Calculated properties

At the DFT-HSE06 level, Ti2NiAu [P4mm] (+1.2% biaxial strain in the (100) plane) shows an atomic volume of 15.2 Å³/atom.
According to DFT-HSE06, intermetallic TiV3NiZn [I4/mmm] has an atomic volume of 13.3 Å³/atom.
At the DFT (LDA) level, GaAl2BP4 [Pm] shows an atomic volume of 17.6 Å³/atom.
According to SOGGA, AgCu2Sn2 [P-6m2] has an atomic volume of 18.7 Å³/atom.
At the DFT (LDA) level, Rb3ClBr2 [P-3m1] (under 0.5 GPa pressure) shows an atomic volume of 34.7 Å³/atom.
According to DFT (LDA), indium gallium aluminum arsenide (In3GaAlAs5) [Cm] has an atomic volume of 25.3 Å³/atom.
At the MACE-MPA-0 (machine-learned potential) level, strontium lithium aluminum silicide (Sr2Li3Al4Si) [P-4m2] shows an atomic volume of 21.6 Å³/atom.
According to DFT-r2SCAN, Pb5SSe2Te2 [R3m] has an atomic volume of 30.9 Å³/atom.
At the DFT (LDA) level, CuInSe2 [P3m1] shows an atomic volume of 23.6 Å³/atom. When CuInSe2 (I-42d) is measured, the volume is 24.29 Å³/atom (diffraction).
According to DFT (LDA), MgGa2Se3Te [P1] has an atomic volume of 25.9 Å³/atom.
According to DFT (LDA), chalcopyrite MgSnAs2 has an atomic volume of 26.8 Å³/atom.
At the DFT-PBEsol level, cesium potassium silver telluride (CsKAg2Te2) [P-3m1] shows an atomic volume of 33.3 Å³/atom.